{"formula": "Ag2MgTe2", "sg": "P42/nmc", "xc": "hybrid DFT (HSE06)", "HSE06 minimum same-k energy spacing from the lowest conduction band to the next near the conduction band minimum (up to 5 eV) [eV]": 1.52, "heavier of the HSE06 electron and hole DOS masses [m0]": 0.35}
{"formula": "Na5Ba4SrMg5Ga5Se20", "sg": "I-4", "xc": "r2SCAN, for one domain at 0 K", "absolute c-axis piezoelectric strain coefficient d33 [pC/N]": 0.0}
{"formula": "NbO(PO4)", "sg": "P4/nmm", "xc": "hybrid DFT (HSE06)", "formation energy [eV atom⁻¹]": -2.58}
{"formula": "Th2Te3", "sg": "Pnma", "xc": "r2SCAN+rVV10, from the Fermi surface", "mean plasma frequency [eV]": 1.15}
{"formula": "LiNi4O5", "sg": "C2/m", "xc": "r2SCAN+U", "formation energy [eV atom⁻¹]": -1.32}
{"formula": "WB2S4", "sg": "R3m", "xc": "r2SCAN+rVV10", "density [g/cc]": 5.08, "formation energy ΔEcp relative to the most competing phases [meV/atom]": 13, "E_coh per atom [eV atom⁻¹]": 5.42}
{"formula": "La2Cu3Si5", "sg": "P4mm", "xc": "DFT (PBEsol)", "V/N [Å3/atom]": 16.9}
{"formula": "Cu2HgTiTe4", "sg": "P-42m", "case": "temperature: 900, bands: hse06, carriers: electrons, doping: 19", "xc": "strained cells' levels (r2SCAN, without spin-orbit coupling)", "deformation potential Ξ of the conduction band [eV]": 1.6}
{"formula": "K2LiAsO4", "sg": "P21", "xc": "DFT (r2SCAN)", "formation energy [eV atom⁻¹]": -1.95}
{"formula": "Zn2SiS2", "sg": "R3m", "xc": "DFT (r2SCAN)", "V/N [Å3/atom]": 19.8}
{"formula": "Sr2AgCuO4", "sg": "C2/m", "xc": "r2SCAN+U", "maximum on-site magnetic moment [Bohr magnetons]": 0.49, "spontaneous magnetization [T]": 0.00}
{"formula": "chalcopyrite BeGeP2", "xc": "r2SCAN+rVV10", "computed smallest valence-to-conduction band separation at the same k-point [eV]": 1.47}
{"formula": "LiAl2O4H", "sg": "R-3m", "xc": "DFT (r2SCAN)", "compression modulus [GPa]": 166}
{"formula": "scandium oxysulphide", "sg": "P63/mmc", "xc": "DFT (r2SCAN)", "V/N [Å3/atom]": 13.5, "observed": "volume = 13.43 Å³/atom (diffraction)"}
{"formula": "cadmium pertechnetate", "sg": "P-3m1", "xc": "optB86b-vdW", "magnetization M [μ_B/atom]": 0.00}
{"formula": "IrOs2O6", "sg": "P42/mnm", "xc": "DFT (r2SCAN)", "density [g/cc]": 11.58, "formation energy ΔEcp relative to the most competing phases [meV/atom]": 0, "E_coh per atom [eV atom⁻¹]": 5.49, "density of states at the Fermi level [per eV per atom]": 0.36}
{"formula": "CrTc4Si3", "sg": "I4/mcm", "xc": "DFT (r2SCAN)", "formation energy [eV atom⁻¹]": -0.44}
{"formula": "HgSnF6", "sg": "R-3", "xc": "DFT (r2SCAN)", "density [g/cc]": 5.91, "formation energy ΔEcp relative to the most competing phases [meV/atom]": -32, "E_coh per atom [eV atom⁻¹]": 3.42}
{"formula": "dicesium neptunate", "sg": "I4/mmm", "case": "temperature: 300", "xc": "r2SCAN+U", "Γ_4ph/Γ_total of heat-carrying phonons at 300 K (r2SCAN+U, BTE) [%]": 10.0, "thermal-conductivity-weighted median phonon mean free path Λ50 at 300 K (Boltzmann transport, r2SCAN with Hubbard U) [nm]": 14.0}
{"formula": "AlNOF4", "sg": "P4bm", "xc": "r2SCAN+rVV10", "formation energy [eV atom⁻¹]": -2.45}
{"formula": "Y3O4I", "sg": "Cmcm", "case": "temperature: 300", "xc": "Boltzmann equation in PET-MAD, on a structure that the potential relaxed and DFT didn't", "off-diagonal share of the lattice thermal conductivity at 300 K in an MLIP-based BTE calculation [%]": 4.19, "four-phonon scattering rate normalized to the total rate for heat-carrying phonons at 300 K (BTE with MLP force constants) [%]": 5.3, "phonon mean-free-path at a normalised accumulated thermal conductivity of 0.5 at 300 K (Peierls–Boltzmann equation, ML interatomic potential) [nm]": 18.7, "phonon thermal conductivity along a at 300 K from the BTE with MLIP force constants [W/m-K]": 8.57, "MLIP-based phonon thermal conductivity in the b direction at 300 K from Boltzmann transport theory [W/m-K]": 4.50, "κL,c(300 K) from MLIP + phonon BTE [W/m-K]": 6.31}
{"formula": "Ho5Al4", "sg": "P63/mcm", "xc": "r2SCAN, at 300 K with vibrations", "r2SCAN volume at 300 K including vibrational effects [Å3/atom]": 24.77}
{"formula": "calcium dioxide", "sg": "Pa-3", "xc": "DFT (r2SCAN)", "formation energy [eV atom⁻¹]": -2.09, "observed": "CaO2 (I4/mmm): formation enthalpy = -652.7 kJ/mol (298 K)"}
{"formula": "WPtGa4", "sg": "F222", "xc": "r2SCAN with the gap of HSE06, with independent particles", "k_film(365 nm)": 2.75, "index of refraction of the film at 365 nm": 3.84}
{"formula": "Ti2GeSi3", "sg": "C2221", "case": "(131) surface", "xc": "DFT (r2SCAN)", "specific surface energy [J/m²]": 1.69}
{"formula": "CdZnP4", "sg": "Pc", "xc": "r2SCAN+rVV10", "V/N [Å3/atom]": 21.2}
{"formula": "Nb4MoC5", "sg": "R-3m", "xc": "DFT (r2SCAN)", "V/N [Å3/atom]": 11.1}
{"formula": "Nb6AlSn", "sg": "Pm-3", "xc": "DFT (PBEsol)", "formation energy [eV atom⁻¹]": -0.19}
{"formula": "LaY3BiTe3", "sg": "Pm-3m", "xc": "DFT (r2SCAN)", "spectral width of the hyperbolic region [eV]": 0.00, "CIELAB chroma": 8, "CIELAB L*": 55, "red–green coordinate a*": -1, "color coordinate b*": -8, "minimum plasma energy over polarizations [eV]": 4.59}
{"formula": "La2HfTiO7", "sg": "Ima2", "xc": "DFT (r2SCAN)", "εs": 37.3}
{"formula": "gold dioxide", "sg": "P42/mnm", "xc": "DFT (r2SCAN)", "compression modulus [GPa]": 199}
{"formula": "Ca2PbGeTe4", "sg": "Cmmm", "xc": "r2SCAN+rVV10", "G [GPa]": 28, "elastic modulus [GPa]": 71}